Simulation summary

Task: estimate the DFT (PBEsol) result for MgSnSi2O7 (C2) (remark: doubtful).
Answer: directionally averaged hole effective mass (harmonic mean) 2.221 m_0

Task: estimate the r2SCAN meta-GGA result for HfNbCPb (P-3m1).
Answer: crystal density 11.79 g/cm^3, nearest-neighbor distance averaged over all atoms 2.448 Å, a-axis lattice constant 3.360 Å, c-axis length 14.13 Å and average distance from the Pb site to its 12 nearest neighbors 3.226 Å

Q: What does r2SCAN meta-GGA give for CaMoO4 (I41/a) (pressure: 16 GPa)?
A: The theoretical band gap is 3.71 eV.
Experimentally, CaMoO4 (I41/a) at ambient pressure has a band gap of 4.76 eV (single crystal, optical absorption edge).

Q: What does DFT (PBEsol) give for Ti3MoSi4C8 (R3m) (pressure: 6 GPa)?
A: The theoretical band gap is 0.00 eV.

Q: What does r²SCAN+D3(BJ) give for AsSe (P21/c) (pressure: 6 GPa)?
A: The a-axis lattice constant is 6.322 Å, the b is 12.96 Å, the c-axis length is 9.298 Å, the crystal density is 5.852 g/cm^3, the nearest-neighbor distance averaged over all atoms is 2.379 Å and the shortest Se–neighbor distance in the first coordination shell is 2.372 Å.
Experiment gives AsSe (monoclinic, P21/c) at ambient pressure a density of 4.811 g/cm³. Experiment gives AsSe (P21/c) a = 6.73 Å (single crystal, single-crystal X-ray diffraction, on the paper's own axes).

Task: estimate the DFT-LDA result for LiTlTiF6 (P312) (remark: doubtful).
Answer: me* 7.50 m_0

Q: What does evGW0@PBEsol give for Ag4Cl2IBr (Ama2)?
A: The theoretical band gap is 1.88 eV.

Q: What does LAK give for Mn2NiMg3 (P4/mmm) (on the lattice of Mn2NiAl3)?
A: The D(E) averaged from about 0.2 eV below to about 0.2 eV above EF is 0.399 states/eV per atom, the spin polarization ratio near the Fermi energy is -42.44 % and the maximum spin magnetic moment on a single atom is 3.223 Bohr magnetons.

Q: What does AM05 give for ordered Ta0.5Nb0.5N (Imm2) (biaxial ε∥ = +2.4%, (001) plane)?
A: The D(E) averaged from about 0.2 eV below to about 0.2 eV above EF is 0.054 states/eV per atom.

Task: estimate the HSE06 hybrid DFT result for Sr2YScAg4Zn4 (C2/m) ([001]–[010] shear strain: +1.12%).
Answer: theoretical band gap 0.00 eV

Task: estimate the r²SCAN+rVV10 result for Pb2Cd4SSe5 (P3m1).
Answer: cell volume per atom 30.8 Å³ per atom

Task: estimate the DFT (PBEsol) result for CsIO3 (R3m) (-2.4% biaxial strain in the (0001) plane) (remark: doubtful: two programs disagree under PBEsol).
Answer: directionally averaged hole effective mass (harmonic mean) 0.556 m_0

Q: What does r2SCAN meta-GGA give for Mo2Ir3Ni3 (P-6m2)?
A: The D(E) averaged from about 0.2 eV below to about 0.2 eV above EF is 0.807 states/eV per atom.

Task: estimate the HSE06 hybrid DFT result for PtSi2O4 (P21/c) (under uniaxial strain of -2% in the [100] direction).
Answer: theoretical min. direct gap 2.265 eV

Q: What does Buckingham (force field) give for brookite TiO2 ([010]–[001] shear strain: +6.75%)?
A: The strain energy is 23.71 meV per atom and the shear stress is 10.60 GPa.

Q: What does DFT (PBEsol) give for beta-AgGaO2 (biaxial ε∥ = -1%, (100) plane)?
A: The theoretical band gap is 0.26 eV.
As measured, unstrained AgGaO2 (Pna21) has a band gap of 2.2 eV (powder).

Task: estimate the DFT-LDA result for SrMnSb2 (P4/nmm).
Answer: cell volume per atom 25.1 Å³ per atom

Task: estimate the OFR2 result for BaSi2 (P6/mmm).
Answer: cell volume per atom 24.5 Å³ per atom
In experiments on it, the volume is 26.87 Å³/atom (diffraction).

Q: What does PBE+U give for Gd2Pt4Hg2As3 (I41/amd)?
A: The magnetic moment per atom is 1.29 μB/atom.

Task: estimate the r2SCAN meta-GGA result for MnAu9Cu2 (P4/mmm).
Answer: D(E) averaged from about 0.4 eV below to about 0.4 eV above EF 0.315 states/eV per atom, spin polarization ratio near the Fermi energy -18.86 % and maximum spin magnetic moment on a single atom 4.272 Bohr magnetons

Q: What does DFT-LDA give for Sc5SiTe4 (I4/m)?
A: The D(E) averaged from about 0.2 eV below to about 0.2 eV above EF is 0.628 states/eV per atom.

Q: What does r2SCAN meta-GGA give for PbO2 (Pnma) (biaxial ε∥ = +0.75%, (010) plane)?
A: The maximum distance from Pb to its first-shell neighbors is 2.316 Å and the (010) out-of-plane strain is -0.575 %.

Task: estimate the rVV10 result for C10Br22 (P-1) (biaxial ε∥ = -0.8%, (100) plane).
Answer: D(E) averaged from about 0.4 eV below to about 0.4 eV above EF 0.147 states/eV per atom, strain energy 0.288 meV per atom and average of the two in-plane principal stresses (tension taken as positive) -0.239 GPa

Q: What does r²SCAN+SOC give for IrTl2BiO8 (Cmmm)?
A: The D(E) averaged from about 0.4 eV below to about 0.4 eV above EF is 0.140 states/eV per atom, the maximum spin magnetic moment on a single atom is 0.968 Bohr magnetons and the maximum absolute site-resolved orbital moment m_orb is 0.009 Bohr magnetons.

Q: What does vdW-DF2 give for FeCo15Ni4 (P4/mmm)?
A: The magnetic moment per atom is 1.49 μB/atom.

Task: estimate the MS-PBEl result for ScVCr2O6 (R3) (remark: not the ground state; doubtful).
Answer: directionally averaged hole effective mass (harmonic mean) 7.202 m_0

Task: estimate the DFT (PBEsol) result for Co5Pd4Ni (P3m1) (under uniaxial strain of -1% in the [1-100] direction).
Answer: a-axis lattice constant 2.597 Å, c-axis length 20.82 Å, crystal density 10.56 g/cm^3, nearest-neighbor distance averaged over all atoms 2.501 Å, shortest Ni–neighbor distance in the first coordination shell 2.428 Å and maximum distance from Ni to its first-shell neighbors 2.624 Å

Q: What does HSE06 hybrid DFT give for Gd2Ag2In (P4/mbm) (on the lattice of Gd2Ni2In)?
A: The D(E) averaged from about 0.2 eV below to about 0.2 eV above EF is 0.439 states/eV per atom, the spin polarization ratio near the Fermi energy is -8.87 % and the maximum spin magnetic moment on a single atom is 7.196 Bohr magnetons.

Q: What does DFT (PBEsol) give for BeCd5O6 (P3m1)?
A: The cell volume per atom is 14.7 Å³ per atom.

Task: estimate the DFT (PBEsol) result for Mg4Zn3O7 (R-3m) (pressure: 4 GPa).
Answer: me* 0.32 m_0

Task: estimate the DFT-LDA result for V2Se3SH2 (Cm) (remark: doubtful: it includes the strain energy of another functional's geometry).
Answer: energy per atom referenced to the Pm atomic arrangement -1.529 meV per atom

Task: estimate the rVV10 result for PdSe2Br6 (P-1).
Answer: cell volume per atom 30.6 Å³ per atom